Calculated properties

r2SCAN gives a neutral Cd-on-Zn antisite defect in monoclinic ZnMgCd2S3Te (Pm, monoclinic) (32-atom cell, chemical potentials of the pure elements) a defect formation energy of 0.4 eV. PET-MAD-S 1.6 (machine-learned potential) gives RbBaI3 (Pnma) a Debye temperature ΘD from the average sound velocity of 109.9 K. vdW-DF-cx gives the (100) surface of tetragonal WO3 (P4/ncc) (7.9 Å film) a computed direct band gap of 2.031 eV. Measurements on bulk WO3 (P21/c) find a smallest direct gap of 3.5 eV (direct optical gap, photoelectrochemical). PET-OMat-S+D3(BJ) (machine-learned potential) gives monoclinic BiSbS3 (C2/m, monoclinic) a heat of formation of -0.4 eV atom⁻¹. PBE+D3(BJ) predicts that a sheet of Hf4ZrSe10 (C2/m) (1 layer) has an electron affinity of 5.0 eV. PBE gives PtBi2 (I4/mmm) a Debye temperature ΘD from the average sound velocity of 116.4 K. As measured, PtBi2 (cubic beta phase, Pa-3) has a Debye temperature of 199 K (single crystal, calorimetric, relaxation calorimetry). PBEsol predicts that orthorhombic cesium potassium sulfide (CsKS3) (Cmc21, orthorhombic) has a heat of formation of -0.9 eV atom⁻¹. PBE predicts that a (0001)-oriented surface of beta-Ge3N4 (6.2 Å slab) has an ionisation energy of 6.2 eV.